Computed values

Ti3CoIr2Si3 (space group P3m1) / r2SCAN meta-GGA / formation energy: -0.5 eV per atom
Sc3Ni2Hg (space group P4/mmm) / DFT (PBEsol) / bulk modulus: 107 GPa
TaCo$_{4}$Ge$_{5}$ (space group P4/mmm) / PET-OMat-S (machine-learned potential) / volume: 13 Å³ per atom
Au2AlInO4 (space group R-3m) / PET-OMat-S (machine-learned potential) (remark: without LO-TO splitting) / highest zone-center phonon frequency: 660 cm⁻¹
PtAuSb$_{2}$ (space group P$\bar{3}$m1) / DFT-LDA / volume: 22 Å³ per atom
MoPd$_{7}$ (space group I4/mmm) / PET-MAD-S 1.6 (machine-learned potential) / shear modulus (Hill average): 65.08 GPa / Young's modulus (Hill average): 174.4 GPa / elastic constant C11: 241.8 GPa / elastic constant C12: 144.0 GPa / elastic constant C13: 156.2 GPa / elastic constant C33: 236.1 GPa
UCoGa$_{5}$ (space group P4/mmm), +1% biaxial strain parallel to (001) / WC / density of states within about 0.2 eV of the Fermi level: 0.643 states/eV per atom
C$_{16}$H$_{30}$Si$_{2}$ (space group P$\bar{1}$), at 1.5 GPa / rVV10 (remark: doubtful: the cell isn't fully relaxed; without LO-TO splitting) / highest zone-center phonon frequency: 3061 cm⁻¹
Sr$_{2}$Ni$_{6}$Sn (space group C2/m), under uniaxial strain of -1% in the [100] direction / r2SCAN meta-GGA / density of states within about 0.2 eV of the Fermi level: 0.836 states/eV per atom / energy relative to the unstrained cell: 0.148 meV/atom / uniaxial stress, positive in tension: -0.495 GPa
Mg4Sn3Se5Te2 (space group R3m) / r2SCAN meta-GGA / calculated band gap: 0.4 eV
Ca2Pd3AgSn4 (space group P-4m2) / MACE-MPA-0 (machine-learned potential) / volume: 23 Å³ per atom
KLi$_{2}$LaBi$_{2}$ (space group P$\bar{3}$m1) / DFT (PBEsol) / elastic Debye temperature: 195.9 K
Pb$_{3}$Hg$_{2}$Se$_{5}$ (space group R$\bar{3}$m) / LAK (remark: doubtful: the gap is so narrow that the bands may be crossed or inverted) / calculated smallest direct gap: 0.778 eV
Ta5AlC2 (space group P-6m2) / WC / density of states within about 0.2 eV of the Fermi level: 0.560 states/eV per atom
Co$_{3}$Ir$_{2}$Si$_{5}$ (space group P4/mmm) / DFT-LDA / density of states within about 0.2 eV of the Fermi level: 0.718 states/eV per atom / spin polarisation near the Fermi level: -14.18 % / largest spin moment on one atom: 0.181 μB
LaPdIn4Ga2 (space group P4/mmm) / r2SCAN meta-GGA / density of states within about 0.2 eV of the Fermi level: 0.277 states/eV per atom
SrLi2Se2 (space group C2/c) / DD-r²SCANH / calculated band gap: 4.6 eV
Cs3RbSn4Bi4 (space group Cm), -4.5% uniaxial strain along [001] / r2SCAN meta-GGA / longest distance from Rb to its first shell of neighbours: 3.855 Å / mean transverse strain: 1.403 %
ZnGaAlSe2TeS (space group P1) / evGW@r²SCAN / calculated band gap: 2.9 eV
GeCN$_{2}$ (space group P6$_{3}$/mmc) / r²SCAN0 / calculated band gap: 1.6 eV
CrB-type LaGa / DFT (PBEsol) / volume: 27 Å³ per atom
orthorhombic NdGaO$_{3}$, +3% biaxial strain parallel to (001) / DFT (PBEsol) / volume: 12 Å³ per atom [measured: unstrained NdGaO3 (Pnma): volume 11.44 Å³/atom (diffraction)]
Cu2HgSnSSe3 (space group Cm) / DFT (PBEsol) / calculated band gap: 0.0 eV
PtPd2Cu6 (space group C2/m) / HSE12 / calculated band gap: 0.0 eV